Simulation summary

| Formula | Space group | Case | observed | Theory | Remark | Result |
|---|---|---|---|---|---|---|
| CoNiSi4 | R-3m, rhombohedral | (11-20) slab, thickness t = 9.4 Å | - | DFT (r2SCAN) | - | work function 5.1 eV |
| Sn2GeZnO4 | Pm, monoclinic | - | - | mBJ | - | hole mass (harmonic mean over directions) 0.710 m_e |
| FeIr2Ni4Ge | Pmmm, orthorhombic | ε_biaxial = -0.5%, strain plane (100) in the ordered-cell basis | - | DFT-PBEsol | - | density of states within about 0.4 eV of the Fermi level 0.946 states/eV per atom; spin polarisation near the Fermi level -16.87 %; largest spin moment on one atom 2.842 μB |
| Nb2CAs MAX phase | - | neutral As on the C site, vs. pure elements, 32 atoms/cell | - | DFT (r2SCAN) | - | formation energy 2.1 eV |
| wurtzite gallium monoarsenide | - | (10-10) slab, thickness t = 7.0 Å | bulk GaAs (sphalerite, F-43m): band gap = 1.43 eV (at Γ) | PBE0@PBE | - | calculated band gap 2.4 eV |
| Fe2AsI | P4mm, tetragonal | substitutional Sn on the As site, 25% Sn-doped | - | rev-vdW-DF2 | - | lattice constant a 3.584 Å; lattice constant c 6.281 Å; mean distance from the doped site to its 4 nearest neighbours 2.636 Å; change in volume per atom 2.156 % |
| GaAlO3 | Cm, monoclinic | - | - | TPSS | doubtful: it includes the strain energy of another functional's geometry | formation energy -2.5 eV/atom |
| PdSn4 | Ccce, orthorhombic | - | formation enthalpy = -135 kJ/mol | DFT (r2SCAN) | - | formation energy -0.2 eV/atom |
| HfSSe | - | neutral vacancy on the Hf sublattice (next to 4 S and 2 Se) in a sheet, 36-atom supercell | - | hybrid DFT (HSE06) | - | calculated widest gap near the Fermi level 1.121 eV; calculated gap between filled and empty levels 0.000 eV; largest spin moment on one atom 0.448 μB |
| ordered Hf0.5Zr0.5O2 | P21, monoclinic | neutral O self-interstitial, 24-atom supercell | - | DFT-PBE | - | largest shift of a host atom 0.670 Å |
| 2H beta-gallium monoselenide | - | 2D sheet, 3 monolayers | GaSe (phase not stated): electron affinity = 3.35 eV | DFT (r2SCAN) | - | electron affinity 3.7 eV |
| ZnGeCl6 | C2, monoclinic | - | - | r2SCAN+D3(BJ) | - | lattice constant a 6.054 Å; lattice constant b 10.46 Å; lattice constant c 6.116 Å; density 3.176 g/cm³; mean distance to the nearest neighbour 2.322 Å; β of the conventional cell 108.8 ° |
| BaMn2P2 | I4/mmm | - | - | PET-OMat-S (machine-learned potential) | - | formation energy -0.8 eV/atom |
| MgGeCS | Pmm2, orthorhombic | neutral vacancy on the S sublattice, 32-atom supercell | - | DFT (r2SCAN) | - | mean outward shift of the defect site's first shell of neighbours -0.056 Å; largest shift of a host atom 0.224 Å |
| Sb2Se2Te | - | neutral Se on the Te site in a sheet, 35-atom supercell | - | DFT-PBE | doubtful | electron affinity 4.3 eV |
| Ba2LaSbO6 | C2/m, monoclinic | - | - | PBE+D3(BJ) | - | lowest optical phonon at the zone centre (negative if imaginary) 49.99 cm⁻¹ |